Calculated properties

At the r²SCAN level, CdBe4Te5 (space group I-4m2) shows an atomic volume of 25 Å^3/atom.
At the SOGGA level, ordered Mg0.75Cd0.25O (space group P4/nmm) shows an electron effective mass of 0.29 m_0.
At the GW (G0W0@r²SCAN) level, BaSrInAsO6 (space group F-43m) shows a computed smallest direct gap of 2.181 eV.
At the r²SCAN level, InBSb2 (space group P-4m2) (+1.6% uniaxial strain along [001]) shows a density of states within about 0.2 eV of the Fermi energy of 0.088 states/eV per atom, a strain-induced change in total energy of 1.882 meV/atom and a σ_uniaxial (tensile > 0) of 1.426 GPa.
At the HISS level, KRuF6 (space group R-3) shows an atomic volume of 23 Å^3/atom.
In experiments on PbS0.5Se0.5 (alloy, Fm-3m), the band gap is 0.33 eV (300 K). According to HSE06, ordered PbS0.5Se0.5 (space group R-3m) has a computed smallest direct gap of 0.846 eV.
According to PBEsol, MgScAg4 (space group F-43m) has a highest Γ-point phonon frequency of the simulation cell of 270.9 cm-1, a Poisson's ratio (Voigt–Reuss–Hill average) of 0.328, a longitudinal wave velocity of the polycrystalline aggregate of 4.420 km s⁻¹, a transverse wave speed cT in a polycrystalline solid of 2.237 km s⁻¹ and a Debye temperature (elastic) of 281.2 K.
According to HSE06, BaLa2Hg3 (space group P4/mmm) has an elastic tensor component C33 of 65.36 GPa, an elastic tensor component C44 of 23.37 GPa, a Poisson's ratio (Voigt–Reuss–Hill average) of 0.284, a longitudinal wave velocity of the polycrystalline aggregate of 2.809 km s⁻¹, a transverse wave speed cT in a polycrystalline solid of 1.543 km s⁻¹ and a Debye temperature (elastic) of 161.3 K.